First-principles data

crystal & space group & case & theory & remark & result & measured \\
\hline
SrCu4Ag & Cmmm & (201) surface & r²SCAN & - & surface energy per unit area 1.06 J/m² & - \\
MgZr4N5(101) surface & No. 12 & - & r²SCAN & - & surface energy per unit area 1.49 J/m² & - \\
TiNbSbO6 & P-1 & (001) surface, another cut & r²SCAN & may be polar & surface energy per unit area 1.45 J/m² & - \\
ordered Mg0.2Zn0.8Se & No. 82 & - & the study of doping limits (r²SCAN+rVV10, against HSE06's band edges) & - & p-type doping limit above the VBM -0.29 eV; n-type Fermi-level limit below EC 0.03 eV & - \\
Al2MoO6 & P42/mnm & (211) surface & r²SCAN & - & surface energy per unit area 1.00 J/m² & - \\
ZrIrSi(010) surface & No. 62 & slab: large & r²SCAN & - & adsorption energy E_ads of H at the r2SCAN level -1.022 eV & - \\
ordered CuIn0.5Al0.5Se1.5S0.5 & No. 1 & - & r²SCAN+rVV10 & - & volume 21.9 Å³/atom & - \\
magnesium molybdate & No. 2 & spin-paired calculation & r²SCAN & - & volume 10.9 Å³/atom & MgMoO4 (C2/m): volume 13.23 Å³/atom (293 K, diffraction) \\